Ge1 S4 Zn2 (I-4, tetragonal); HSE06 with spin-orbit coupling where it matters, over all directions; mean electron effective mass 0.28 m_e
Ag4 Hf3 (I4/mmm, tetragonal); DFT-r2SCAN (remark: the magnetic order is undecided); largest atomic moment 0.20 μB; magnetisation 0.00 T; size of the spin polarisation at Fermi level 0.00 %; lead of parallel spins over the best other order -1 meV per magnetic atom
BaFe(PO4)2 (C2/m); r2SCAN+U (remark: the magnetic order is undecided); largest atomic moment 3.77 μB; magnetisation 0.29 T; size of the spin polarisation at Fermi level 92 %; lead of parallel spins over the best other order 2 meV per magnetic atom
Co4 Fe1 Ga2 V1 (P4/mmm, tetragonal); DFT-r2SCAN; shear modulus 103 GPa; Young's modulus 263 GPa
SrNiAl4 (Cmcm); DFT-PBEsol; phonon-limited resistivity at 300 K 18 μΩ cm
Hf1 N2 Y1 (R-3m, rhombohedral); r2SCAN, from the Fermi surface; mean plasma frequency 6.38 eV
Be1 S4 Zn3 (R3m, rhombohedral); derived from AMSET without the carriers' screening of phonons (r2SCAN's bands fitted to HSE06's, with spin-orbit coupling), and from the phonons' Boltzmann equation (r2SCAN+rVV10); peak figure of merit with electrons at 600 K for the lattice scaled from 300 K 0.068
Cu3 Te3 Y1 (R-3, rhombohedral); HSE06 with independent particles, at long wavelengths; long-wave birefringence by independent particles on HSE06's bands 0.117; long-wave refractive index by independent particles on HSE06's bands 3.13
Ag2CdGeTe4 (I-4); DFT-HSE06; calculated least direct gap 0.84 eV; calculated band gap with spin-orbit coupling 0.60 eV; density 5.82 g/cm³; energy above competing phases -9 meV/atom
Mg3 S2 Se1 (P-3m1, trigonal), wavelength: 213, thickness: 1200, diameter: 40, bias: 3, gap: HSE06, bands: semilocal; AMSET (on r2SCAN's bands); mobility of electrons in the photodiode 86.1 cm²/(V s); mobility of holes in the photodiode 24.3 cm²/(V s)
Ni2 Sc2 Sn1 (P4/mbm, tetragonal); DFT-r2SCAN; formation energy -0.6 eV/atom
Ca10 O24 P6 S1 (P-3, trigonal); DFT-r2SCAN; density 3.15 g/cm³; energy above competing phases -19 meV/atom; cohesive energy 5.86 eV/atom
O5 Ti2 V1 (C2/c, monoclinic), element: V; PBEsol+U+V (U and V by linear response); largest moment of an atom by PBEsol+U+V 2.20 μB
K1 Pb4 S5 (C2/m, monoclinic); r2SCAN+rVV10; volume 26 Å³/atom
Ba2 Cd1 Te3 (Pnma, orthorhombic); r2SCAN+rVV10, quasi-harmonic to first order; mean linear thermal expansion from 300 to 1000 K by r2SCAN 16.4 10⁻⁶/K; thermal pressure coefficient at 300 K by r2SCAN 1.57 MPa/K; mean Grüneisen parameter at 300 K by r2SCAN 1.45; mean linear thermal expansion at 300 K by r2SCAN 16.2 10⁻⁶/K
Co1 Sc3 Si2 (Pnma, orthorhombic); r2SCAN, for the best-conducting or the mean polarisation (remark: above a zero of ε1 at 0.27 eV that is too damped to count); energy of the lowest plasmon for the best-conducting or the mean polarisation 15.78 eV
Mg3Zr2O7 (Cmcm); r2SCAN with the gap of HSE06, with independent particles; film's extinction coefficient k at 193 nm 0.43; film's refractive index n at 193 nm 2.65
LuCu3S3 (R-3); DFT-r2SCAN; bulk modulus 86 GPa
Cu2 S1 Se3 Si1 Zn1 (Cm, monoclinic); r2SCANh; electronic permittivity 7.04; lowest optical vibration at Γ 69 cm⁻¹; highest vibration at Γ, with the longitudinal shift 490 cm⁻¹
ε-Hf3N2; HSE06, intrinsic part, bands filled at 300 K; spin Hall conductivity in HSE06 -336 ħ/e S/cm; spin Hall conductivity in HSE06 with the spin along its own flow 101 ħ/e S/cm
Al2 N1 Y6 (Fm-3m, cubic); linear response in PBEsol; electron-phonon coupling λ 0.394
As2 Ni5 Sn1 (I4/mmm, tetragonal); r2SCAN+rVV10; net magnetic moment 0.0 μB/atom
kyanite-type Al2GeO5; DFT-r2SCAN; formation energy -2.8 eV/atom
Bi2 Ge1 Te4 (R-3m, rhombohedral), temperature: 300; HSE06+D3; lattice thermal conductivity in its best direction at 300 K by the Boltzmann equation in HSE06 1.41 W/(m K); mean lattice thermal conductivity with one isotope of each element at 300 K by the Boltzmann equation in HSE06 1.24 W/(m K); share of the heat-carrying phonons' scattering that is by four-phonon collisions at 300 K by the Boltzmann equation in HSE06 10.0 %; free path beyond which half of the heat is carried at 300 K by the Boltzmann equation in HSE06 10.0 nm; lattice thermal conductivity along a at 300 K by the Boltzmann equation in HSE06 1.41 W/(m K); lattice thermal conductivity along b at 300 K by the Boltzmann equation in HSE06 1.41 W/(m K); vs measured: thermal conductivity 0.45 W/(m K) (295 K, less the electrons' part, lattice part quoted from Chen et al.)
Bi2Ge3O9 (P63/m); DFT-r2SCAN; lattice thermal conductivity in its best direction at 300 K by the Boltzmann equation in r2SCAN 0.99 W/(m K)
Ag2 Cd1 S2 Se2 Sn1 (100) surface (C2, monoclinic); DFT-r2SCAN; surface energy 0.2 J/m2
YMo2SbO9 (C2/c); r2SCAN+rVV10; bulk modulus 52 GPa
tetragonal TlReO4; DFT-r2SCAN; bulk modulus 26 GPa; vs measured: TlReO4 (phase not stated): bulk modulus 26 GPa
rock salt PbTe (Fm-3m, cubic); DFT-r2SCAN; electron-phonon coupling λ with 0.05 holes per atom in r2SCAN 0.347; logarithmic mean energy of the phonons that couple with 0.05 holes per atom in r2SCAN 6.8 meV; superconducting temperature by anisotropic theory with 0.05 holes per atom in r2SCAN 0.2 K; superconducting temperature with 0.05 holes per atom in r2SCAN 0.1 K; vs measured: PbTe (Fm-3m): superconducting temperature 1.4 K (Tl-doped, maximum, p-type)
Ta2Ni3Ga (P63/mmc), (10-11) surface; DFT-r2SCAN; surface energy 2.6 J/m2
Be1 Ca1 Ge1 (10-11) surface (P-6m2, hexagonal); DFT-r2SCAN; surface energy 1.1 J/m2
B2 Ir3 U1 (P6/mmm, hexagonal); DFT (LDA); reflectance at 58.4 nm by TDDFT 22.6 %; reflectance at 30.4 nm by TDDFT 2.6 %; depth of absorption at 58.4 nm by TDDFT 5.2 nm; depth of absorption at 30.4 nm by TDDFT 15.1 nm